Simulation summary

Within LDA, SeS2 [C2] (P1 order with 67% unlike pairs) is found to have a relative energy vs. the C2 ordering with 67% heteroatomic pairs of 0.000 meV per atom.
Within rev-vdW-DF2, In<sub>2</sub>GaAl<sub>3</sub>P<sub>2</sub>N<sub>4</sub> [P1] is found to have a hole effective mass m<sub>h</sub>* harmonically averaged over directions of 0.660 m₀.
Within PET-MAD-S 1.6 (machine-learned potential), NbTaGa<sub>6</sub> intermetallic [C2/m] is found to have a K<sub>0</sub> of 113 GPa.
Pt2Ni2GeSi3 [Pm] was studied in PBEsol, where its unit-cell edge length a equals 5.383 Å, its unit-cell parameter b equals 3.475 Å, its unit-cell parameter c equals 5.849 Å, its density ρ equals 10.09 g/cm^3, its avg. NN distance r<sub>NN</sub> equals 2.327 Å and its ∠(a, c) of the conventional cell equals 90.34 degrees.
Within LDA, PbSnSSe [Amm2] (+1.6% uniaxial strain parallel to [100]) (remark: doubtful) is found to have an electron band mass of 0.12 m₀.
Within PBEsol, In<sub>6</sub>PAs<sub>5</sub> [Cm] is found to have a ΔE<sub>f</sub> of -0.2 eV/atom.
CoNi<sub>2</sub>Pd intermetallic [I-4m2] was studied in EAM (force field) (remark: without LO-TO splitting), where its highest Γ-point phonon frequency equals 279 cm^-1.
Within MACE-MPA-0 (machine-learned potential), ScIn<sub>2</sub>AlO<sub>6</sub> (scandium indium aluminum oxide) [Cm] (+1% uniaxial strain parallel to [100]) is found to have a mean atomic volume of 13 Å³ per atom.
Within PBEsol, LaRuSi (lanthanum ruthenium silicide) [P4/nmm] (under biaxial strain of -1.5% in the (001) plane) is found to have a mean atomic volume of 20 Å³ per atom. In the lab, unstrained LaRuSi (P4/nmm) shows a volume of 20.92 Å³/atom (diffraction).
Within LDA, W<sub>4</sub>SSe<sub>7</sub> [Pm] (applied [010]–[001] shear of +3.6%) (remark: doubtful) is found to have an electron band mass of 0.45 m₀.
Within PBE, SiSBr<sub>2</sub> [C2/m] (remark: doubtful: it includes the strain energy of another functional's geometry) is found to have a ΔE<sub>f</sub> of -0.1 eV/atom.
BaCrSb<sub>2</sub> (barium chromium antimonide) [I4/mmm] (uniaxial ε_[001] = -2.25%, ε<sub>⊥</sub> = 0) was studied in SevenNet-0 (machine-learned potential), where its E(ε) − E(0) equals 2.334 meV per atom and its σ<sub>uniaxial</sub> (tensile > 0) equals -1.167 GPa.
Cd<sub>2</sub>AsCl [R3m] (under biaxial strain of +2.4% in the (0001) plane) was studied in PBEsol, where its ε<sub>zz</sub> (z normal to the (0001) plane) equals -2.155 %.
NbO2 [I41/amd] (at 6 GPa) was studied in PBE, where its mean atomic volume equals 12 Å³ per atom. Experimentally, NbO2 (I41/a) at ambient pressure has a volume of 11.69 Å³/atom (diffraction).
Hg<sub>3</sub>PO<sub>4</sub>Br [P2<sub>1</sub>3] was studied in SevenNet-0+D3(BJ) (machine-learned potential), where its mean atomic volume equals 17 Å³ per atom.
Within LDA, CoAg intermetallic [P6<sub>3</sub>/mmc] is found to have a density of electronic states g(E) within roughly 0.2 eV on either side of the Fermi level of 1.209 states/eV per atom, an average Fermi velocity of 2.869 10⁵ m/s, a degree of spin polarisation around E<sub>F</sub> of -74.67 % and a maximum local spin moment of 1.616 μB.
Within PBEsol, Na<sub>3</sub>AgH<sub>4</sub>O<sub>4</sub> [Cm] (-1.5% uniaxial strain parallel to [010]) is found to have a mean atomic volume of 10 Å³ per atom.
Within LDA, HZO [Cmmm] (remark: doubtful: it includes the strain energy of another functional's geometry) is found to have a total energy with respect to the Pban structure of 59.03 meV per atom.
Within PBEsol, Sr<sub>3</sub>SnTi<sub>2</sub>O<sub>9</sub> (strontium tin titanium oxide) [Cmmm] is found to have a calculated energy gap of 2.5 eV.
CdZnS2 [P3m1] was studied in vdW-DF-C09, where its mean atomic volume equals 22 Å³ per atom.
Within rev-vdW-DF2, WNbSe<sub>3</sub>Te [P3m1] (biaxially strained by +3% in the (0001) plane, cell otherwise fixed) (remark: doubtful) is found to have an E(ε) − E(0) of 21.72 meV per atom.
Within PBEsol, Mn<sub>2</sub>SeTe [R3m] (ferromagnetic (0001) planes stacked antiferromagnetically) is found to have a net magnetization of 0.0 μB per atom.
Within PBEsol, TaNb<sub>2</sub>Se<sub>6</sub> (tantalum niobium selenide) [C2/m] (under biaxial strain of +1.5% in the (001) plane) is found to have a calculated energy gap of 0.0 eV.
Within GFN1-xTB (tight binding), SnGe (tin germanide) [P-6m2] (biaxially strained by +3% in the (11-20) plane, cell otherwise fixed) is found to have an E(ε) − E(0) of 23.20 meV per atom and an average in-plane stress (tensile positive) of 4.076 GPa.
NiAg<sub>11</sub>Sn<sub>3</sub>Sb (nickel silver tin antimonide) [Pm] was studied in PBEsol, where its density of electronic states g(E) within roughly 0.4 eV on either side of the Fermi level equals 0.306 states/eV per atom.
Within PBEsol, LuOBr [P4/nmm] is found to have a G<sub>Hill</sub> of 22.73 GPa, an isotropic Young's modulus in the Voigt–Reuss–Hill (VRH) scheme of 54.64 GPa, an elastic constant C<sub>11</sub> of 157.7 GPa, an elastic constant C<sub>12</sub> of 36.55 GPa and an elastic constant C<sub>13</sub> of 8.02 GPa.
Within PET-OMat-S (machine-learned potential), ZnV<sub>2</sub>O<sub>4</sub> (zinc vanadium oxide) [I4<sub>1</sub>/amd] (+1.2% uniaxial strain parallel to [110]) (remark: doubtful) is found to have an E(ε) − E(0) of 0.511 meV per atom and a σ<sub>uniaxial</sub> (tensile > 0) of 1.218 GPa.
Sr2SnTiO6 [P4/mmm] was studied in rigid-ion Morse (force field), where its mean atomic volume equals 13 Å³ per atom.
Within PBE+D3(BJ), Cd<sub>3</sub>Se<sub>2</sub>Te [P-3m1] is found to have a mean atomic volume of 25 Å³ per atom.
NbMoN<sub>2</sub> (niobium molybdenum nitride) [P3m1] (8 GPa) was studied in PBEsol, where its unit-cell edge length a equals 3.037 Å, its unit-cell parameter c equals 5.959 Å, its density ρ equals 7.566 g/cm^3, its avg. NN distance r<sub>NN</sub> equals 1.939 Å, its shortest N–neighbor distance in the first coordination shell equals 1.918 Å and its d<sub>max</sub> from N to its first coordination shell equals 2.052 Å.
SiGe [I2<sub>1</sub>2<sub>1</sub>2<sub>1</sub>] was studied in LDA, where its mean atomic volume equals 21 Å³ per atom.
TiCoSi4 [Amm2] was studied in LDA, where its ΔE<sub>f</sub> equals -0.4 eV/atom.